DFT results

formula, symmetry, case, lab value, theory, remark, highest optical phonon frequency at Γ [cm⁻¹]
Rb2NaIrCl6, I4/m, -, -, PET-MAD-S 1.6 (machine-learned potential), without LO-TO splitting, 349
NaLiAu2Pb2Te4, P2, -2% uniaxial strain along [100], -, HSE06 hybrid DFT, without LO-TO splitting, 208
tetragonal GeAs, -, -, "GeAs (C2/m): highest zone-centre phonon 308 cm⁻¹ (single crystal, polarized Raman)", HSE06 hybrid DFT, without LO-TO splitting, 245
Mg₄Bi₂O, I4/mmm, -, -, HSEsol, without LO-TO splitting, 370
LiPbSb, F-43m, -, -, HSE06 hybrid DFT, without LO-TO splitting, 181
Sr₂CuZnN, P4/mmm, -, -, MACE-MPA-0 (machine-learned potential), without LO-TO splitting, 562
HfNb₃C₄, Cmmm, -, -, PET-OMat-S (machine-learned potential), without LO-TO splitting, 672
orthorhombic Sb₂Se₃, Pnma, uniaxial [001] strain of +2%, "Sb2Se3 (Pnma): highest zone-centre phonon 213 cm⁻¹ (at 300 K, by Raman spectroscopy, on a single crystal)", MACE-MPA-0+D3(BJ) (machine-learned potential), without LO-TO splitting, 204
L12 ZrPt3, Pm-3m, -, -, r2SCAN meta-GGA, without LO-TO splitting, 171
Na5PS, P4/mmm, -, -, SOGGA, without LO-TO splitting, 240
Ba2LaTaO6, R-3, -2% biaxial strain in the (0001) plane, -, r2SCAN+D3(BJ)-ATM, without LO-TO splitting, 813
SbGaSSe₂, R3m, -, -, rVV10, without LO-TO splitting, 365
KNa2TlBrCl3, Pm, +1.5% biaxial strain in the (001) plane, -, DFT (PBEsol), without LO-TO splitting, 166
C15 NbCr₂, -, -, -, DFT (PBEsol), without LO-TO splitting, 419
TiZn, P4/nmm, -, -, HSE06 hybrid DFT, without LO-TO splitting, 266
chalcopyrite CdSnAs2, I-42d, +3% uniaxial strain along [110], -, PET-OMAD-S+D3(BJ) (machine-learned potential), without LO-TO splitting, 230
wurtzite-kesterite Ag₂ZnSnS₄, -, "(001) biaxial strain, ε = -0.75%", -, DFT (PBEsol), without LO-TO splitting, 346
Sr₂Au, Pnnm, -, -, HSE06 hybrid DFT, without LO-TO splitting, 126
La6MnZnN2, I4/mmm, -2.4% biaxial strain in the (110) plane, -, MACE-MPA-0 (machine-learned potential), without LO-TO splitting, 309
LiIn₃, I4/mmm, -, -, HISS, without LO-TO splitting, 239
NaMgHgSb, F4̄3m, -, -, PET-OMAD-S (machine-learned potential), without LO-TO splitting, 180
AgTaCl₆, R3̄, P = 1.5 GPa, -, HSE06 hybrid DFT, without LO-TO splitting, 389
RbAlPH, P63mc, -, -, PET-OMAD-S (machine-learned potential), without LO-TO splitting, 1649
Mg₂CdHg₄S₇, R3m, -, -, DFT (PBEsol), without LO-TO splitting, 371